Calculated properties

1. In4NP2As in #156: r²SCAN average volume per atom 23.7 Å3/atom
2. Y2B3C in #44: r2SCAN-L average volume per atom 11.3 Å3/atom
3. In5NAs3Sb in R3m, at 1 GPa: BEEF-vdW average volume per atom 28.1 Å3/atom
4. Sr2PdPtSn6 in #38: GGA-PBEsol average volume per atom 25.7 Å3/atom
5. Ga4In2As5Sb in #156: r²SCAN average volume per atom 25.7 Å3/atom
6. RbNaBe2P2 in P4mm: r²SCAN average volume per atom 19.9 Å3/atom
7. Sc2LuAlO6 in #148: r²SCAN average volume per atom 11.5 Å3/atom
8. SrMgZnGa2 in I-4m2, at 1 GPa: GGA-PBEsol average volume per atom 21.0 Å3/atom
9. RbMgAgTe2 in #119: GGA-PBEsol average volume per atom 30.8 Å3/atom
10. HgGa4P4Te in #160, biaxially strained by -1.2% in the (0001) plane: r²SCAN average volume per atom 22.2 Å3/atom
11. MgAs2 in #98: r²SCAN average volume per atom 24.1 Å3/atom
12. c-boron nitride: r²SCAN average volume per atom 5.9 Å3/atom [measured: volume = 5.91 Å³/atom (diffraction)]
13. Cd2GeO4 in C2/m: r²SCAN average volume per atom 11.7 Å3/atom [measured: Cd2GeO4 (Pnma): volume = 13.54 Å³/atom (diffraction)]
14. RhPt4Au4 in #139: GGA-PBEsol average volume per atom 15.7 Å3/atom
15. Hf3CN2 in #71: GGA-PBEsol average volume per atom 11.7 Å3/atom
16. ZnHg4SSe4 in #44: GGA-PBEsol average volume per atom 26.7 Å3/atom